Computed values

[HSE06] BiNb3O9 in Pc: theoretical minimum vertical gap between the valence and conduction bands = 4.13 eV, theoretical energy gap including spin-orbit interaction = 4.04 eV, density = 6.23 g cm⁻³, E_compound − E_competing phases = 20 meV per atom
[HSE06] Cu2B2Se3S in C2: theoretical minimum vertical gap between the valence and conduction bands = 2.36 eV, density = 5.34 g cm⁻³, E_compound − E_competing phases = 6 meV per atom
[HSE06] HgIn2Te4 in P-42m: theoretical minimum vertical gap between the valence and conduction bands = 1.40 eV; vs observed: HgIn2Te4 (phase not stated): smallest direct gap 0.94 eV
[HSE06] Cs4B6Sb11 in R3: theoretical minimum vertical gap between the valence and conduction bands = 1.10 eV, density = 4.23 g cm⁻³, E_compound − E_competing phases = 46 meV per atom
[rev-vdW-DF2] germanium monosulfide in Cmcm: theoretical minimum vertical gap between the valence and conduction bands = 0.14 eV; vs observed: GeS (Pnma): smallest direct gap 1.7 eV (single crystal, 20 K, photoreflectance)
[HSE06] Mg2AsI6F in P-1: theoretical minimum vertical gap between the valence and conduction bands = 3.25 eV, theoretical energy gap including spin-orbit interaction = 3.05 eV, density = 3.98 g cm⁻³, E_compound − E_competing phases = 76 meV per atom
[HSE06] Cs5GeAs3 in Pnma: theoretical minimum vertical gap between the valence and conduction bands = 1.29 eV, density = 4.35 g cm⁻³, E_compound − E_competing phases = -52 meV per atom
[HSE06] Ag2CuAsS4 in I-42m: theoretical minimum vertical gap between the valence and conduction bands = 1.29 eV, theoretical energy gap including spin-orbit interaction = 1.27 eV, density = 4.68 g cm⁻³, E_compound − E_competing phases = 39 meV per atom
[HSE06] LaYTi2O5S2 in P4/nmm: theoretical minimum vertical gap between the valence and conduction bands = 1.88 eV, theoretical energy gap including spin-orbit interaction = 1.79 eV
[r2SCAN] NaCd2AlTe4 in I-42m: theoretical minimum vertical gap between the valence and conduction bands = 1.66 eV
[HSE06] HgZn2Be7Te10 in C2: theoretical minimum vertical gap between the valence and conduction bands = 2.35 eV
[HSE06] ordered Mg0.5Cd2.5As2 in Ibca: theoretical minimum vertical gap between the valence and conduction bands = 0.40 eV
[HSE06] Li18ZnNi3Mn4(CO3)8F18 in P3: theoretical minimum vertical gap between the valence and conduction bands = 2.59 eV
[HSE06] LaScP2O2N4 in C2/c: theoretical minimum vertical gap between the valence and conduction bands = 4.47 eV, theoretical energy gap including spin-orbit interaction = 4.23 eV, density = 4.73 g cm⁻³, E_compound − E_competing phases = 118 meV per atom
[HSE06] Lu5Y5Ni4Pt4Au2Sn2Bi4Sb4 in I-4: theoretical minimum vertical gap between the valence and conduction bands = 0.40 eV
[HSE06] magnesium sulphide in P42/mnm: theoretical minimum vertical gap between the valence and conduction bands = 4.51 eV
[HSE06] CuGe2P3 in Imm2: theoretical minimum vertical gap between the valence and conduction bands = 0.59 eV; vs observed: CuGe2P3 (E1, F-43m): optical gap 0.9 eV (powder, 300 K, diffuse reflection)
[HSE06] TlScSe2 in R-3m: theoretical minimum vertical gap between the valence and conduction bands = 1.94 eV, theoretical energy gap including spin-orbit interaction = 0.88 eV
[r2SCAN] CuInAs2Se6 in P31c: theoretical minimum vertical gap between the valence and conduction bands = 0.72 eV
[HSE06] PtSiS in Pbca: theoretical minimum vertical gap between the valence and conduction bands = 2.10 eV, density = 8.64 g cm⁻³, E_compound − E_competing phases = 7 meV per atom
[r2SCAN+U] perovskite ferrous titanate: theoretical minimum vertical gap between the valence and conduction bands = 1.52 eV
[HSE06] AcGaO3 in Pm-3m: theoretical minimum vertical gap between the valence and conduction bands = 5.01 eV
[r2SCAN] CaAl2O4 in P63mc: theoretical minimum vertical gap between the valence and conduction bands = 2.62 eV
[r2SCANh] Ag2HgSiTe4 in I-42m: theoretical minimum vertical gap between the valence and conduction bands = 0.71 eV, density = 6.31 g cm⁻³, E_compound − E_competing phases = 0 meV per atom
[HSE06] lanthanum heptatantalate in P-6c2: theoretical minimum vertical gap between the valence and conduction bands = 4.72 eV, theoretical energy gap including spin-orbit interaction = 4.59 eV
[HSE06] CsDySb2TeSe4 in Pnma (remark: 4f levels left out): theoretical minimum vertical gap between the valence and conduction bands = 1.50 eV
[r2SCAN+U] Mg2CrNb2O8 in P21/c: theoretical minimum vertical gap between the valence and conduction bands = 0.39 eV
[HSE06] RbPrZnS3 in Cmcm (remark: 4f levels left out): theoretical minimum vertical gap between the valence and conduction bands = 3.49 eV
[HSE06] Ca2In2O5 in Pnma: theoretical minimum vertical gap between the valence and conduction bands = 2.68 eV
[HSE06] praseodymium orthotantalate in C2/c (remark: 4f levels left out): theoretical minimum vertical gap between the valence and conduction bands = 5.86 eV
[HSE06] Na2Ga3N3H2 in R3m: theoretical minimum vertical gap between the valence and conduction bands = 2.61 eV, density = 4.18 g cm⁻³, E_compound − E_competing phases = 45 meV per atom
[PBEsol] CaThV2O8 in I-4: theoretical minimum vertical gap between the valence and conduction bands = 2.97 eV